compound & symmetry & case & theory & remark & result & observed \\
\hline
hexagonal As1 F1 Re1 & P-6m2 & pressurized to 1 GPa & PBE+D3(BJ) & - & volume per atom 14.5 Å³ per atom & - \\
tetragonal Au1 Cu1 Nb2 Si4 & P-4m2 & - & GGA-PBEsol & - & density ρ 7.957 g/cc; average nearest-neighbor distance 2.572 angstrom; cell parameter a 3.609 angstrom; c 8.949 angstrom; ⟨d_NN⟩ (Nb site, 12-fold coordination) 2.805 angstrom & - \\
cubic Ti & Im-3m & pressurized to 20 GPa & DFT-LDA & - & N(E) within ~0.2 eV of E_F 1.618 states/eV per atom; ⟨v_F⟩ 3.834 10⁵ m/s & - \\
trigonal Mo4 S7 Se1 & P3m1 & pressurized to 2 GPa & PBE+D3(BJ) & - & effective mass of electrons 0.58 m0 & - \\
trigonal Cd6 S5 Se1 & P-3m1 & - & GGA-PBEsol & - & density ρ 6.297 g/cc; average nearest-neighbor distance 2.710 angstrom; cell parameter a 3.842 angstrom; c 18.85 angstrom; ⟨d_NN⟩ (Cd site, 6-fold coordination) 2.718 angstrom & - \\
Ga2PAs & Pmn21 & -1% biaxial strain in the (001) plane & MACE-MPA-0 (machine-learned potential) & - & wavenumber of the lowest-lying optical phonon at the Brillouin zone centre (negative if imaginary) 74.64 cm^-1 & - \\
AlBNP & P3m1 & -3% biaxial strain in the (0001) plane, other dimensions held & GGA-PBE & - & wavenumber of the lowest-lying optical phonon at the Brillouin zone centre (negative if imaginary) 183.1 cm^-1; average ε_∞ 7.412; static refractive index n(0) averaged over directions 2.723 & - \\
tetragonal Ba1 Ca1 Cr2 O6 & P4/mmm & FM ordering & GGA-PBEsol & - & magnetization M 0.39 μB per atom & - \\
α-WSnO4 & - & +2.4% equibiaxial strain in (010) & r²SCAN & - & cell parameter a 5.750 angstrom; lattice parameter b 11.61 angstrom; c 5.132 angstrom; density ρ 7.109 g/cc; average nearest-neighbor distance 1.897 angstrom; minimum first-shell coordination distance d_min of Sn 2.188 angstrom & WSnO4 (Pnna): a = 5.627, b = 11.649, c = 4.997 Å (diffraction, on the paper's own axes) \\
orthorhombic Mo3 N4 W1 & Fmm2 & - & SCAN & - & calculated VBM–CBM gap 0.00 eV & - \\
galena (PbS) & - & - & MS2 & without LO-TO splitting & highest optical phonon frequency at Γ 61 cm^-1 & highest zone-centre phonon 65.04 cm⁻¹ (300 K, zone-centre TO phonon) \\
hcp Cu & P63/mmc & - & ADP (force field) & - & volume per atom 11.8 Å³ per atom & Cu (Fm-3m): volume 11.83 Å³/atom (diffraction) \\
monoclinic Hf1 Ir2 Si4 Ti1 & Pm & -2% equibiaxial strain in (001) & GGA-PBEsol & - & cell parameter a 4.594 angstrom; lattice parameter b 3.788 angstrom; c 6.563 angstrom; density ρ 10.52 g/cc; average nearest-neighbor distance 2.391 angstrom; minimum first-shell coordination distance d_min of Si 2.360 angstrom & - \\
tetragonal C1 Ge1 Pb2 & P-4m2 & - & MACE-MPA-0 (machine-learned potential) & - & volume per atom 25.0 Å³ per atom & - \\
trigonal Hg2 S3 Se1 Zn2 & P3m1 & +1.2% equibiaxial strain in (11-20) & PET-OMat-S (machine-learned potential) & - & strain energy 2.036 meV per atom; average in-plane stress (σ_xx + σ_yy)/2 (tensile > 0) 1.105 GPa & - \\
cubic Co3 N1 V1 & Pm-3m & +0.5% equibiaxial strain in (001) & RPBE & - & magnetization M 0.97 μB per atom & - \\